Simulation summary

## rhombohedral Ti3AlC [R-3m, no. 166], substitutional tungsten on the aluminum site, substituted fraction x = 1/7
HSE06 hybrid DFT results
average DOS within approximately ±0.4 eV of the Fermi level: 0.406 states/eV per atom

## LaGa2Ge2 [P-3m1], (11-20) surface, 8.8 Å film
DFT-LDA results
work function Φ: 3.82 eV

## monoclinic MgV3O4F4 [Pm, no. 6], neutral oxygen vacancy defect (site 3 of 4), 24-atom supercell
r2SCAN meta-GGA results
onset of the high-absorption region (α ≥ 10/μm): 0.802 eV
R at 589 nm: 6.332 %
RI at 589 nm: 1.577
imaginary part of the refractive index at 589 nm: 0.305
RI at 193 nm: 1.897
imaginary part of the refractive index at 193 nm: 0.569

## orthorhombic dilithium peroxide (LiO) [Pnma, no. 62], (001) face, slab thickness = 12.3 Å
HSE06 hybrid DFT results
computed energy gap: 3.98 eV
lab value: bulk LiO (P63/mmc): optical gap 3.0 eV (powder, 295 K, UV/Vis diffuse reflectance)

## hexagonal Ca3InN3 [P6_3/m, no. 176], (0001) face, slab thickness = 5.0 Å
DFT (PBEsol) results
γ_surf: 0.62 J m⁻²

## tetragonal MgTaPd6 [P4/mmm, no. 123], neutral palladium vacancy defect (next to 4 Mg and 8 Pd), 32-atom supercell
DFT (PBEsol) results
average DOS within approximately ±0.4 eV of the Fermi level: 0.500 states/eV per atom

## CuBiIn4Se8 [R3m]
HISS results
computed largest E_g near the Fermi energy: 0.346 eV
computed gap between the highest occupied and lowest unoccupied levels: 0.346 eV

## orthorhombic Mo2WPt6Cu2Ni [Amm2, no. 38]
r2SCAN+rVV10 results
formation energy per atom: -0.26 eV/atom

## orthorhombic Na2AgP [Cmcm, no. 63], substitutional lead on the sodium site, substituted fraction x = 1/16
HSE06 hybrid DFT results
remark: doubtful: it includes the strain energy of another functional's geometry
energy of substitution: 1.67 eV

## monoclinic ordered Mg0.6Zn0.2Hg0.2S0.2Te0.8 [Cm, no. 8]
PET-MAD-S 1.6+D3(BJ) (machine-learned potential) results
formation energy per atom: -0.82 eV/atom

## orthorhombic ordered Si4Sn2.5Ge0.5C [Amm2, no. 38]
r2SCAN meta-GGA results
remark: doubtful: the cell and its end members may not have kept one structure
enthalpy of mixing ΔH_mix from the Pmm2 end members Si4CGe3 and Si4CSn3: 33.16 meV per atom

## trigonal Mg2NiO3 [P-3m1, no. 164], (11-20) face, slab thickness = 4.5 Å
r2SCAN+rVV10 results
conduction band minimum below the vacuum level: 3.01 eV

## rhombohedral PtAuAg2 [R-3m, no. 166]
optB88-vdW results
average DOS within approximately ±0.2 eV of the Fermi level: 0.342 states/eV per atom
mean Fermi velocity ⟨v_F⟩: 9.716 10⁵ m/s

## monoclinic aluminum orthoniobate (AlNbO4) [C2/c, no. 15]
HSE06 hybrid DFT results
computed energy gap: 4.31 eV

## cubic LiTaCoAl [F-43m, no. 216], neutral tantalum vacancy defect, 32-atom supercell
r2SCAN meta-GGA results
mean radial shift ⟨Δr⟩ of the defect's first neighbours (negative if inward): -0.319 Å
maximum displacement of a host atom from its unrelaxed position: 0.744 Å

## trigonal Sc2Hf3N4 [P-3m1, no. 164]
BEEF-vdW results
average DOS within approximately ±0.4 eV of the Fermi level: 0.317 states/eV per atom